Benchmark for C12H16Cl4N2Pd (C2/m)

Volume: calculated: r2SCAN+rVV10 11.21 Å³/atom | expt.: 11.72 Å³/atom (173 K, diffraction)